Calculated properties

Compound & Symmetry & Functional & Remark & Calculated band gap [eV] & expt. \\
\hline
TlLa2VMo2O12 & P4/nbm & DFT (r2SCAN) & - & 2.58 & - \\
PtGeP2 & Pbcn, no. 60 & r2SCANh & - & 0.83 & - \\
Nb2SiTe4 & P-1, no. 2 & hybrid DFT (HSE06) & - & 0.37 & Nb2SiTe4 (monoclinic layered, P21/c): band gap 0.3 eV (single crystal, 77 K, ARPES) \\
ordered TlI0.5Cl0.5 & I-4m2, no. 119 & r2SCAN+rVV10 & - & 2.28 & - \\
RbInTe2 & I4/mcm & hybrid DFT (HSE06) & - & 1.94 & - \\
LiPaO3 & R3c, no. 161 & hybrid DFT (HSE06) & - & 5.19 & - \\
4H-AlN & - & GW (G0W0@r2SCAN) & - & 6.11 & AlN (4H, P63mc): band gap 5.9 eV (film, 298 K, approximate value, epitaxial layer on 4H-SiC, reflectance spectra) \\
Co2Be11 & I-43m, no. 217 & DFT (r2SCAN) & - & 0.00 & - \\
Nd3Al5O12 & Ia-3d & hybrid DFT (HSE06) & 4f levels left out & 5.45 & - \\
Ac2ScAlO6 & C2/m, no. 12 & hybrid DFT (HSE06) & - & 5.56 & - \\
Rb8Au2O & Cmmm, no. 65 & DFT (r2SCAN) & - & 0.00 & - \\
Ca6N2Te3 & R-3c, no. 167 & r2SCAN+rVV10 & - & 2.38 & - \\
InGaTeSe & R3m & hybrid DFT (HSE06) & - & 1.21 & - \\
Li2CaSnGeTe4 & Cm & r2SCANh & - & 1.47 & - \\
CaCdO2 & R-3m, no. 166 & hybrid DFT (HSE06) & - & 3.41 & Cd0.5Ca0.5O (alloy, Fm-3m): optical gap 2.83 eV \\
V2Os7C & P6_3/mmc, no. 194 & hybrid DFT (HSE06) & - & 0.00 & - \\
ordered GaSb0.5P0.5 & I-42d, no. 122 & hybrid DFT (HSE06) & - & 1.62 & - \\
Be2Mn2Al3Ir5Se16 & P2/m, no. 10 & hybrid DFT (HSE06) & - & 1.64 & - \\
KNbB2O6 & Pmn2_1, no. 31 & PBE0 & - & 5.83 & - \\
Hf2Ru3Sb2 & R3m, no. 160 & hybrid DFT (HSE06) & - & 1.08 & - \\
Cs2TeSe2 & Cmc2_1, no. 36 & DD-r2SCANH with spin-orbit coupling & - & 1.99 & - \\
Ca6ZrO8 & Fm-3m, no. 225 & hybrid DFT (HSE06) & - & 5.76 & - \\
TaMo & Imma, no. 74 & DFT (r2SCAN) & - & 0.00 & - \\
Be2Mn2Al3Rh5Se16 & P2/m, no. 10 & hybrid DFT (HSE06) & - & 1.29 & - \\